Simulation summary

* CsCN₄O₂ in #2: PBEsol mean atomic volume 15 Å^3/atom [experiment: volume 15.01 Å³/atom (153 K, diffraction)]
* RaPdO₂ in #63, oxygen-site nitrogen (N(O)), on 1 of 16 sublattice sites: PBEsol (remark: doubtful: the moment doesn't fit the electron count, so bands are partly filled on this k-mesh) net magnetic moment of the simulation cell (spin only) 0.534 μ_B, maximum local spin moment 0.159 μ_B
* Ru2NiAl3 in P4/mmm: r2SCAN+rVV10 DOS within ~0.2 eV of E_F 0.529 states/eV per atom
* chalcopyrite magnesium germanium arsenide, germanium-site gallium (Ga(Ge)), on 1 of 8 sublattice sites: vdW-DF3-opt1 substitution energy E_sub 0.2 eV
* BSi₂P in #122: PBEsol (remark: doubtful: the gap is so narrow that the bands may be inverted) hole effective mass (harmonic mean over directions) 0.292 m₀
* Co3PdNi in Cmcm, (001) surface, 4.0 Å film: r²SCAN DOS within ~0.2 eV of E_F 0.715 states/eV per atom, DOS spin polarization near E_F -60.53 %, maximum local spin moment 2.129 μ_B
* Rh₄ZnGe₂ in #123, zinc-site indium (In(Zn)), on 1 of 4 sublattice sites: PBEsol DOS within ~0.4 eV of E_F 0.333 states/eV per atom
* cubic Laves phase HfCo₂, cobalt-site platinum (Pt(Co)), on 1 of 16 sublattice sites: r²SCAN DOS within ~0.4 eV of E_F 0.787 states/eV per atom